Computed values

1. Al3Fe2RhTa3 [#189]: MACE-MPA-0 (machine-learned potential) Hill shear modulus 61.65 GPa, Young's modulus (Voigt–Reuss–Hill average) 166.5 GPa, elastic constant C11 259.5 GPa, elastic constant C12 147.0 GPa, elastic constant C13 160.0 GPa, elastic constant C33 221.2 GPa
2. C12Cl8N4Se2 [#12]: r2SCAN+D3(BJ) density 2.359 g/cm3, average nearest-neighbour interatomic distance 1.515 angstrom, a 8.648 angstrom, unit cell dimension b 6.985 angstrom, c-axis length 15.23 angstrom, β (conventional cell) 100.9 degrees
3. CuMoO4 [#63], +2.4% axial strain in the [100] direction: r²SCAN largest atomic spin magnetic moment 0.689 Bohr magnetons, strain energy 3.922 meV per atom, uniaxial stress (+ tensile, − compressive) 4.203 GPa
4. Pt2NiAl3 [P4/mmm]: DFT-LDA D(E) averaged from about 0.2 eV below to about 0.2 eV above EF 0.347 states/eV per atom
5. InLa2Pd2 [#127]: GGA-PBEsol ΔEf -0.82 eV/atom
6. Cd5Sc4Zr [#123], cell parameters taken from Sc4ZrZn5: rev-vdW-DF2 D(E) averaged from about 0.2 eV below to about 0.2 eV above EF 1.123 states/eV per atom
7. C5H4N2Se2 [#11]: HSE06+D3(BJ) mean atomic volume 11.7 A^3/atom
8. Br2Cs2F4Hf [#12], (001) biaxial strain, ε = +1%: HSE computed band gap 6.28 eV
9. N3Zr4 [#65], (001) biaxial strain, ε = -2.4%: PET-OMAD-S (machine-learned potential) mean atomic volume 13.1 A^3/atom
10. Ag5Mg4Zr [#123], (110) biaxial strain, ε = +1%: DFT-LDA D(E) averaged from about 0.2 eV below to about 0.2 eV above EF 0.485 states/eV per atom
11. Mg2MnWO6 [P21/c]: HSE computed band gap 1.54 eV
12. LiFeI4 [P2/m], spins ferromagnetic: rev-vdW-DF2 D(E) averaged from about 0.4 eV below to about 0.4 eV above EF 0.884 states/eV per atom, spin polarization near EF -29.50 %, largest atomic spin magnetic moment 3.314 Bohr magnetons
13. AsBiTl2 [#122]: SevenNet-0 (machine-learned potential) elastic constant C44 4.09 GPa, Poisson's ratio (Hill) 0.450
14. AuNaS [#63]: GGA-PBEsol ΔEf -0.62 eV/atom
15. ordered TaMo0.5W0.5SiC3 [#8]: GGA-PBEsol D(E) averaged from about 0.4 eV below to about 0.4 eV above EF 0.401 states/eV per atom
16. Fe2In3Mn [#123]: GGA-PBEsol (remark: not the ground state) computed band gap 0.00 eV
17. HfIr8Mg3 [#156], cell parameters taken from Mg3HfCo8: GGA-PBEsol average nearest-neighbour interatomic distance 2.472 angstrom, mean distance between the Ir site and its first-shell neighbors 2.494 angstrom
18. AlO6RuSr2 [#225], (001) biaxial strain, ε = -1%: GGA-PBEsol (remark: not the ground state) mean atomic volume 11.2 A^3/atom
19. ordered W0.5Mo0.5S1.5Se0.5, atomically thin sheet: optB86b-vdW (remark: doubtful) conduction band minimum below the vacuum level 4.36 eV
20. Pt4NiCu5 [P4/mmm]: OFR2 computed band gap 0.00 eV
21. COSe [#160], (10-10) biaxial strain, ε = +1.5%: DD-r2SCANH computed band gap 7.47 eV
22. Ag3BiO4 [#38]: GGA-PBEsol mean atomic volume 14.9 A^3/atom
23. CuAu-ordered InGaP2 [P-4m2], on the lattice of InAlP2: r²SCAN electron band mass 0.11 m₀; vs expt.: InGaP2 (alloy, F-43m): electron mass 0.092 m_e (film, optically detected cyclotron resonance)
24. monoclinic O3W [#14], strained +3% in shear between [010] and [001]: GGA-PBEsol reciprocal of the direction-averaged inverse hole effective mass 1.752 m₀, strain energy 2.068 meV per atom, τ_shear 1.656 GPa